- Ca$_3$Hg$_2$As$_4$ in C2/m: DFT-r2SCAN volume per atom 24.1 Å3/atom
- Pt3AgAu in P1: PET-MAD-S 1.6 (machine-learned potential) VRH shear modulus G 46.47 GPa, Hill Young's modulus E$_H$ 128.4 GPa, highest phonon frequency at q = 0 for the cell used in the calculation 181.6 cm-1, total energy with respect to the Cm-ordered phase -0.181 meV/atom, ν$_{VRH}$ 0.382, v$_L$ (polycrystal) 3.635 km s⁻¹
- AuCu$_2$GaTe$_4$ in Pmm2: DFT-HSE06 density of states within about 0.4 eV of the Fermi energy 0.459 states/eV per atom
- ZnSiSe in P3m1: PET-MAD-S 1.6 (machine-learned potential) compression modulus 66 GPa
- MgHg$_5$SeTe$_5$ in P3m1, -0.75% uniaxial strain along [1-100]: DFT-r2SCAN refractive index n (λ = 193 nm) 1.707, k at 193 nm 2.110
- dicobalt boride in P6$_3$/mmc, on the lattice of Pt2B: DFT (LDA) calculated electronic band gap 0.00 eV [expt.: unstrained Co2B (I4/mcm): band gap = 0 eV (a metal, no gap)]
- IrCu$_6$ in R$\bar{3}$m: SCAN (remark: doubtful: it includes the strain energy of another functional's geometry) ΔE$_f$ 0.10 eV/atom
- In$_2$GaAlN$_4$ in Imm2, +1% biaxial strain in the (001) plane: DFT-PBEsol calculated direct gap E$_g$,dir 0.603 eV
- Zr2Si in Pnma, -1.2% biaxial strain in the (001) plane: DFT-r2SCAN density of states within about 0.4 eV of the Fermi energy 0.907 states/eV per atom, energy difference ΔE with respect to the unstrained lattice 3.610 meV/atom, mean biaxial stress (tension positive) -2.404 GPa
- Ba$_4$Co$_2$AuZn in P$\bar{6}$m2, on the lattice of Ba4Rh2AuZn: DFT-r2SCAN calculated electronic band gap 0.00 eV
- C$_2$H$_{12}$Tl$_2$N$_2$ in P2$_1$/c: HSE06+D3(BJ) (remark: doubtful: it includes the strain energy of another functional's geometry) ΔE$_f$ 0.10 eV/atom
- Ba2HfTaO6 in P4/mmm: MS-PBEl volume per atom 14.2 Å3/atom
- Hf$_3$PdO in Cmcm: PET-OMat-S (machine-learned potential) (remark: without LO-TO splitting) highest phonon wavenumber at q = 0 (without LO–TO splitting) 405 cm-1
- Mo$_2$VReTe$_8$ in Imm2: evGW@r2SCAN calculated electronic band gap 0.93 eV
- Cs2MnF4 in I4/mmm: DFT-PBEsol (remark: not the ground state) Debye temperature Θ$_D$ from the average sound velocity 213.2 K
- C$_2$H$_5$N$_7$O$_4$ in P2$_1$/c, at 1.5 GPa: r2SCAN+rVV10 calculated direct gap E$_g$,dir 2.467 eV
- Y$_2$SnTe$_4$ in P$\bar{1}$, C2/m order: PBE0 calculated electronic band gap 1.48 eV
- C32H34N2O2Se2 in P-1: MS0 (remark: doubtful: it includes the strain energy of another functional's geometry) ΔE$_f$ -0.16 eV/atom
- Ta$_3$W$_2$Mo in Cmmm, +1% biaxial strain in the (100) plane: DFT-r2SCAN volume per atom 16.9 Å3/atom
- Zr$_4$InGaC$_2$ in R$\bar{3}$m: DFT-PBEsol volume per atom 17.1 Å3/atom
- C8H7AsO2 in P21: DFT (LDA) m$_e$* 2.81 m0
- cubic CaCrO$_3$: PBEsol+SOC (remark: not the ground state) total magnetic moment per atom 0.36 μ_B/atom
- Sn$_6$Te$_5$Se in C2/m: SevenNet-0 (machine-learned potential) volume per atom 32.0 Å3/atom
- TaNb$_2$ in Fd$\bar{3}$m: DFT-PBEsol crystallographic density D$_x$ 11.23 g/cm³, average nearest-neighbor distance 2.830 Å, cell parameter a 7.570 Å, mean bond length between the Nb site and its 6 nearest neighbours 2.676 Å
- Ga8TeSe4S3 in P3m1: HSE06+D3 calculated direct gap E$_g$,dir 1.104 eV
- Mn$_2$Zr$_2$CSi$_2$ in I4/mmm: DFT (LDA) volume per atom 13.3 Å3/atom
- Al8P3Sb5 in P3m1, on the lattice of Ga8P3Sb5: revTPSS calculated electronic band gap 0.26 eV
- BaPdP$_2$ in Cmcm: TM (remark: doubtful: it includes the strain energy of another functional's geometry) ΔE$_f$ -0.80 eV/atom
- Mg$_2$CoAl in P6$_3$/mmc: DFT-PBEsol density of states within about 0.2 eV of the Fermi energy 0.768 states/eV per atom, VRH shear modulus G 37.36 GPa, Hill Young's modulus E$_H$ 96.54 GPa, C11 138.5 GPa, C12 72.68 GPa, C13 52.64 GPa
- Ta$_5$W$_3$ in P4/mmm, -1.6% uniaxial strain along [001]: DFT-PBEsol volume per atom 16.7 Å3/atom
- Sr2ZrIrO6 in C2/m, 6 GPa: DFT-r2SCAN cell parameter a 9.742 Å, b 5.607 Å, c lattice constant 5.696 Å, crystallographic density D$_x$ 7.280 g/cm³, average nearest-neighbor distance 2.093 Å, d$_{min}$(O–first shell) 1.973 Å
- B2 MgY in Pm$\bar{3}$m: MACE-MPA-0 (machine-learned potential) ΔE$_f$ -0.11 eV/atom [expt.: formation enthalpy = -25.2 kJ/mol (powder)]